As substituting for P in CsMn2P2 in I4/mmm (10% As) was studied in DFT (PBEsol), where its lattice parameter along the a axis equals 3.757 Å, its lattice constant c equals 14.55 Å, its average nearest-neighbor distance at the 4-coordinate dopant site equals 2.361 Å and its ΔV/V (per-atom volumes) equals 0.735 %.
Within DFT (PBE), Pt substituting for Au in hcp Au in P63/mmc (1 in 36) is found to have a lattice parameter along the a axis of 2.914 Å, a lattice constant c of 4.867 Å, an average nearest-neighbor distance at the 12-coordinate dopant site of 2.917 Å and a ΔV/V (per-atom volumes) of -0.443 %.
Within DFT (PBE), Se incorporated on the P sublattice (Se(P)) in Br1 Mg2 P1 in Cm ((112̄0) biaxial strain ε_∥ = -3% (ordered-cell indexing), 25% Se) is found to have a lattice parameter along the a axis of 7.197 Å, a b of 4.447 Å, a lattice constant c of 7.330 Å, an average nearest-neighbor distance at the 4-coordinate dopant site of 2.610 Å and a ΔV/V (per-atom volumes) of 1.688 %.
Within DFT (PBE), O incorporated on the N sublattice (O(N)) (site 4 of 4) in Al5 N6 Sc1 in R3 (substitution level 1/12) is found to have a lattice parameter along the a axis of 5.567 Å, a lattice constant c of 15.32 Å, an average nearest-neighbor distance at the 4-coordinate dopant site of 2.040 Å and a ΔV/V (per-atom volumes) of 1.513 %.
Within DFT-LDA, Sn incorporated on the Mn sublattice (Sn(Mn)) in Mn1 O4 V1 in Cmmm (substitution level 1/4) is found to have a lattice parameter along the a axis of 6.301 Å, a b of 6.372 Å, a lattice constant c of 2.813 Å, an average nearest-neighbor distance at the 6-coordinate dopant site of 2.028 Å and a ΔV/V (per-atom volumes) of 3.867 %.
Ga1 In5 P5 Sb1 in P3m1 was studied in DFT (PBE), where its lattice parameter along the a axis equals 4.236 Å and its lattice constant c equals 20.89 Å.
Within DFT (PBE), B incorporated on the N sublattice (B(N)) (site 1 of 3) in C1 Hf3 N3 Ti1 in R3m (8.33% B-doped) is found to have a lattice parameter along the a axis of 3.200 Å, a lattice constant c of 31.16 Å, an average nearest-neighbor distance at the 6-coordinate dopant site of 2.250 Å and a ΔV/V (per-atom volumes) of 1.076 %.
Within DFT (PBEsol), Hf1 O4 Zr1 in Pmmn is found to have a lattice parameter along the a axis of 3.569 Å, a b of 3.569 Å and a lattice constant c of 10.31 Å.
Within DFT (PBE), P incorporated on the Si sublattice (P(Si)) (next to 1 C) in C3 Ge1 Si3 Sn1 in P3m1 (substitution level 1/12) is found to have a lattice parameter along the a axis of 3.390 Å, a lattice constant c of 11.48 Å, an avg. dopant–NN distance of 1.828 Å and a ΔV/V (per-atom volumes) of -0.017 %.
Within DFT (PBEsol), Sn incorporated on the In sublattice (Sn(In)) in B1 In1 P2 in R3m (substitution level 1/7) is found to have a lattice parameter along the a axis of 3.614 Å, a lattice constant c of 18.90 Å, an average nearest-neighbor distance at the 4-coordinate dopant site of 2.473 Å and a ΔV/V (per-atom volumes) of -0.253 %.
Within DFT (PBE), Ga incorporated on the Si sublattice (Ga(Si)) in Ge6 Si1 in C2/m (16.7% Ga-doped) is found to have a lattice parameter along the a axis of 17.62 Å, a b of 4.040 Å, a lattice constant c of 9.907 Å, an average nearest-neighbor distance at the 4-coordinate dopant site of 2.463 Å and a ΔV/V (per-atom volumes) of 0.280 %.
Within DFT (PBE), Al incorporated on the Pt sublattice (Al(Pt)) (site 2 of 3) in Pd1 Pt1 Te2 in Pm (12.5% Al-doped) is found to have a lattice parameter along the a axis of 7.195 Å, a b of 7.550 Å, a lattice constant c of 7.330 Å, an average nearest-neighbor distance at the 4-coordinate dopant site of 2.727 Å and a ΔV/V (per-atom volumes) of 0.561 %.
Within r2SCAN meta-GGA, Cd incorporated on the In sublattice (Cd(In)) (site 2 of 6) in Al1 As7 In6 in P1 (substitution level 1/12) is found to have a lattice parameter along the a axis of 4.252 Å, a b of 9.594 Å, a lattice constant c of 10.47 Å, an average nearest-neighbor distance at the 4-coordinate dopant site of 2.632 Å and a ΔV/V (per-atom volumes) of -0.134 %.
Within DFT (PBE), Mg1 O3 Zn2 in Cm is found to have a lattice parameter along the a axis of 11.93 Å, a b of 3.294 Å, a lattice constant c of 7.736 Å, a mass per unit volume of 4.577 g/cc, a ⟨d_NN⟩ of 1.992 Å and a β angle of the conventional unit cell of 104.2 degrees.
W3MoS4Se4 in Pmm2 was studied in rev-vdW-DF2, where its lattice parameter along the a axis equals 3.234 Å, its b equals 12.73 Å and its lattice constant c equals 5.603 Å.
Cd incorporated on the Mg sublattice (Cd(Mg)) (site 3 of 3) in Li1 Mg7 in P6̄m2 (1-in-21 doping, with +0.5% equibiaxial strain parallel to (0001)) was studied in DFT (PBEsol), where its lattice parameter along the a axis equals 6.373 Å, its lattice constant c equals 5.025 Å, its average nearest-neighbor distance at the 12-coordinate dopant site equals 3.135 Å and its ΔV/V (per-atom volumes) equals -0.538 %.
Hf2 Se3 Te3 Ti1 in Cm was studied in PBE+D3(BJ), where its lattice parameter along the a axis equals 14.25 Å, its b equals 3.709 Å, its lattice constant c equals 9.011 Å, its mass per unit volume equals 7.458 g/cc, its ⟨d_NN⟩ equals 2.677 Å and its β angle of the conventional unit cell equals 106.6 degrees.
Within DFT (PBEsol), O4 Pb1 Pt2 in P1̄ is found to have a lattice parameter along the a axis of 5.560 Å, a b of 6.127 Å and a lattice constant c of 6.651 Å. Experimentally, it has a = 6.116, b = 6.65, c = 5.55 Å (powder X-ray diffraction, on the paper's own axes).
Fe substituting for Co in ZrCoBi in F-43m (12.5% Fe) was studied in DFT (PBEsol), where its lattice parameter along the a axis equals 6.147 Å, its average nearest-neighbor distance at the 8-coordinate dopant site equals 2.660 Å and its ΔV/V (per-atom volumes) equals 0.320 %.
Within DFT (PBE), MgGeO3 in R32 is found to have a lattice parameter along the a axis of 5.061 Å, a lattice constant c of 13.51 Å, a mass per unit volume of 4.817 g/cc, a ⟨d_NN⟩ of 1.953 Å and a mean interatomic distance between germanium and its 6 nearest neighbouring atoms of 1.948 Å. Measurements on MgGeO3 (ilmenite, R-3) find a density of 4.97 g/cm³.
P incorporated on the N sublattice (P(N)) (site 3 of 4) in Hf4 N7 Ti3 in R3̄m (4.76% P-doped) was studied in r2SCAN meta-GGA, where its lattice parameter along the a axis equals 3.156 Å, its lattice constant c equals 53.70 Å, its average nearest-neighbor distance at the 6-coordinate dopant site equals 2.414 Å and its ΔV/V (per-atom volumes) equals 2.716 %.
Mn incorporated on the Fe sublattice (Mn(Fe)) in Ag1 As1 Fe1 in P4/nmm (12.5% Mn-doped) was studied in DFT (PBEsol) (remark: doubtful), where its lattice parameter along the a axis equals 3.836 Å, its lattice constant c equals 6.047 Å, its average nearest-neighbor distance at the 4-coordinate dopant site equals 2.388 Å and its ΔV/V (per-atom volumes) equals 0.594 %.
Within DFT (PBEsol), Al1 Ga2 P3 in P3m1 is found to have a lattice parameter along the a axis of 3.853 Å, a lattice constant c of 9.436 Å, a mass per unit volume of 3.550 g/cc, a ⟨d_NN⟩ of 2.357 Å and a minimum interatomic distance of 2.353 Å.
Within DFT (PBEsol), N substituting for O (site 5 of 5) in NaH3SO5 in Cc (10% N) is found to have a lattice parameter along the a axis of 7.800 Å, a b of 8.000 Å, a lattice constant c of 7.776 Å, an average nearest-neighbor distance at the 2-coordinate dopant site of 1.046 Å and a ΔV/V (per-atom volumes) of 1.089 %.